compound  symmetry  case  theory  remark  result  measured
gadolinium niobium oxide (GdNbO4)  P2/c, #13  -  DFT (r2SCAN)  -  frequency of the lowest Γ-point optical mode (negative values denote imaginary frequencies) 114.8 cm^-1  -
ordered MgAs0.5P1.5  C2, #5  -  DFT (PBEsol)  -  harmonic mean of the directional hole effective masses 0.290 m₀; shear modulus (VRH average) 19.67 GPa; E_VRH 51.53 GPa; ν_H 0.310; polycrystalline longitudinal elastic wave velocity v_l 5.087 km s⁻¹  -
manganese iron telluride (MnFeTe2)  P-4m2, #115  -  rVV10  doubtful: the cells may be in different spin or electronic states, so their differences needn't come from the stated change  atomic volume 22.6 A^3/atom  -
SrCu4As2  R-3m  -  DFT (r2SCAN)  -  atomic volume 16.8 A^3/atom  volume 17.08 Å³/atom (diffraction)
wurtzite GaN  -  +2.25% shear strain between [11-20] and [1-100]  DFT (r2SCAN)  -  strain energy 2.069 meV atom⁻¹; shear stress 2.591 GPa  -
Tl2Ga2SSe3  R3m  -  r2SCAN+D3(BJ)  -  calculated density 6.382 g/cc; mean nearest-neighbour distance 2.548 Å; lattice constant a 3.873 Å; unit-cell edge length c 49.10 Å; ⟨d_NN⟩ (Tl site, 4-fold coordination) 2.653 Å  -
hafnium tin selenide (HfSn2Se6)  R-3, #148  -  vdW-DF-cx  -  atomic volume 26.2 A^3/atom  -
Hf2SiP3  P-4m2, #115  -  hybrid DFT (HSE06)  doubtful: it includes the strain energy of another functional's geometry  formation energy per atom -0.94 eV/atom  -
YScSe2  R-3m  -  PET-MAD-S 1.6 (machine-learned potential)  -  frequency of the lowest Γ-point optical mode (negative values denote imaginary frequencies) 106.2 cm^-1  -
magnesium hafnium antimonide (MgHfSb)  P4/nmm, #129  -  DFT (r2SCAN)  -  lattice constant a 4.293 Å; unit-cell edge length c 7.393 Å; calculated density 7.913 g/cc; mean nearest-neighbour distance 2.935 Å  -
ordered In0.8Al0.2As  I-4m2, #119  -  DFT (r2SCAN)  -  frequency of the lowest Γ-point optical mode (negative values denote imaginary frequencies) 46.27 cm^-1; mean κ_lat (T = 300 K) 16.32 W/m-K; κ_lat ⊥ c at 300 K 18.49 W/m-K; mean phonon thermal conductivity κ_ph at 300 K, excluding phonon-isotope scattering 16.34 W/m-K  -
IrSbTe  Pca21, #29  -  BEEF-vdW  -  formation energy per atom -0.36 eV/atom  -
ordered Mg0.4Cd0.6Te  I-4m2, #119  -  DFT (PBEsol)  doubtful: two programs disagree under PBEsol  orientation-averaged linear thermal expansion coefficient α_L(300 K) 3.474 10⁻⁶/K  -
LaZn3Ge  I4mm  -  DFT (PBEsol)  -  frequency of the lowest Γ-point optical mode (negative values denote imaginary frequencies) 75.60 cm^-1; phonon contribution to the basal-plane electrical resistivity at 300 K 19.39 μΩ-cm; e-ph resistivity at 300 K (I ∥ c) 48.94 μΩ-cm; dimensionless electron–phonon coupling λ_el-ph 0.295; electron mean free path (EMFP) at 300 K 10.26 nm  -
Fe-Pd-Ni compound FePdNi  I4mm, #107  -  MACE-MPA-0 (machine-learned potential)  -  formation energy per atom -0.04 eV/atom  -
PrMn2GeSi  I4mm  -  DFT (PBEsol)  -  frequency of the lowest Γ-point optical mode (negative values denote imaginary frequencies) 131.2 cm^-1  -